r2SCAN0 predicts that FeB-type lanthanum monosilicide has a ΔHf of -0.89 eV per atom. Measurements on it find a formation enthalpy of -130 kJ/mol, or -0.65 eV/atom (298 K).
PBE0 gives Na2CdGe2Se6 (Cc) a ΔHf of -0.71 eV per atom.
r2SCAN0 predicts that 2H-tungsten(IV) selenide has a ΔHf of -0.65 eV per atom. In experiments on it, the formation enthalpy is -185.3 kJ/mol (298 K).
DFT (r2SCAN) predicts that BaV6O11 (P63/mmc) has a ΔHf of -2.80 eV per atom.
optB86b-vdW gives Mn2SiO4 (Pnma) a ΔHf of -2.08 eV per atom. Measurements on it find a formation enthalpy of -1730.5 kJ/mol (298 K).
vdW-DF2 predicts that SbF3 (antimony(III) fluoride) (Ama2) has a ΔHf of -2.52 eV per atom. In the lab, it shows a formation enthalpy of -915.5 kJ/mol (orthorhombic, 298 K).
r2SCAN+D4 predicts that WOF4 (tungsten oxide tetrafluoride) (P-1) has a ΔHf of -2.78 eV per atom. In experiments on WOF4 (C2/m), the formation enthalpy is -1414.5 kJ/mol (298 K).
RPBE gives CsTmZnTe3 (Cmcm) a ΔHf of -1.10 eV per atom.
vdW-DF-cx gives CoZr2 (I4/mcm) a ΔHf of -0.28 eV per atom. When it is measured, the formation enthalpy is -79.19 kJ/mol (298 K, direct synthesis calorimetry).
vdW-DF2 predicts that Ba3Dy2P4S16 (Pbcn) has a ΔHf of -1.27 eV per atom.
DFT (PBE) gives olivine-type Cd2GeO4 (Pnma) a ΔHf of -1.36 eV per atom.
MS2 gives marcasite-type ruthenium diphosphide a ΔHf of -0.61 eV per atom.
r2SCAN+D4 predicts that Sb2O5 (diantimony pentoxide) (C2/c) has a ΔHf of -1.47 eV per atom. Measurements on it find a formation enthalpy of -1.439 eV/atom (298 K, Barin thermochemical tables).
HSE06, corrected for spin-orbit coupling predicts that hexagonal perovskite MgBa3Sb2O9 has a ΔHf of -2.33 eV per atom.
DFT (PBE) predicts that TiAl3-type Pd3Ta has a ΔHf of -0.49 eV per atom. Measurements on it find a formation enthalpy of -144.4 kJ/mol (direct synthesis calorimetry at 1473 K).
BLYP predicts that BiBa6B3S12 (P21/c) (remark: it relaxed far from the starting structure) has a ΔHf of -1.50 eV per atom.
r2SCAN0 gives delta-aluminum oxide hydroxide (Pmn21) a ΔHf of -2.53 eV per atom. In experiments on AlO(OH) (boehmite, Cmcm), the formation enthalpy is -986.8 kJ/mol (298 K).
r2SCANh gives CsB3O5 (caesium triborate) (P212121) a ΔHf of -2.61 eV per atom.
DFT (r2SCAN) predicts that GaZr2 (I4/mcm) has a ΔHf of -0.53 eV per atom. When GaZr2 (I4/mcm) is measured, the formation enthalpy is -160 kJ/mol (give or take 0.022, by direct synthesis calorimetry).
DFT-LDA predicts that Sn3NaK3Se8 (P4/nbm) has a ΔHf of -0.76 eV per atom.
SCAN predicts that CuCdSe2O6 (P21/c) has a ΔHf of -1.00 eV per atom.
PBE+D3 gives CeTl2P2S7 (P21/c) (remark: D3 may have made this false) a ΔHf of -0.78 eV per atom.
DFT (r2SCAN) gives rock-salt lanthanum monoselenide (Fm-3m) a ΔHf of -2.25 eV per atom. Measurements on it find a formation enthalpy of -405 kJ/mol (cubic, 298 K).
rev-vdW-DF2 gives Bi2Ge3O9 (P63/m) a ΔHf of -1.60 eV per atom.